Q: What does DFT (PBE) give for ordered Sc₀.₇₅In₀.₂₅N (Fmmm) (remark: doubtful: it includes the strain energy of another functional's geometry)?
A: The E − E(Pmmm ordering) is 1.851 meV/atom.

Task: estimate the r2SCAN meta-GGA result for ordered Sb₀.₅As₂.₅Ga₂ (I4̄).
Answer: mean atomic volume 24.9 Å^3/atom

Task: estimate the DFT-LDA result for B₃InN₂P₂ (P3m1).
Answer: N(E) within ~0.2 eV of E_F 0.220 states/eV per atom

Task: estimate the revPBE result for NiRu₃Si₄ (Pm).
Answer: formation energy per atom -0.52 eV atom⁻¹

Task: estimate the PET-OMat-S (machine-learned potential) result for Pd2In7Sn3 (P3m1).
Answer: elastic modulus C11 58.84 GPa, elastic modulus C12 44.10 GPa, elastic modulus C13 39.71 GPa, elastic modulus C33 53.38 GPa and elastic modulus C44 13.73 GPa

Task: estimate the CHGNet 0.3.0 (machine-learned potential) result for BiKO₆Zr₂ (P4/mmm).
Answer: mean atomic volume 14.5 Å^3/atom

Task: estimate the DFT (PBEsol) result for ordered Na₀.₅Li₀.₅TaO₃ (R3) (remark: doubtful).
Answer: cell parameter along the c axis 13.70 Å

Q: What does WC give for Pd4Al3Ge (R3)?
A: The N(E) within ~0.2 eV of E_F is 0.209 states/eV per atom.

Q: What does MACE-MPA-0 (machine-learned potential) give for Ni₃Pd (R3̄m)?
A: The shear modulus (VRH average) is 86.30 GPa, the modulus of elasticity (Hill average) is 226.5 GPa, the elastic modulus C11 is 335.0 GPa, the elastic modulus C12 is 148.7 GPa, the elastic modulus C13 is 121.9 GPa and the elastic modulus C33 is 352.2 GPa.

Task: estimate the GLLB-SC result for a 2D slab of PtS₂Se₂Sn.
Answer: calculated direct gap E_g,dir 1.987 eV

Task: estimate the DFT (PBE) result for zinc blende AlSb (-1% [111] uniaxial strain) (remark: without LO-TO splitting).
Answer: ω_max(Γ) 309 cm^-1
When unstrained AlSb (F-43m) is measured, the highest zone-centre phonon is 319 cm⁻¹ (infrared reststrahlen reflectivity).

Q: What does DFT-LDA give for MgO₃Sn (R32) (+2.4% [112̄0] uniaxial strain)?
A: The mean atomic volume is 11.1 Å^3/atom.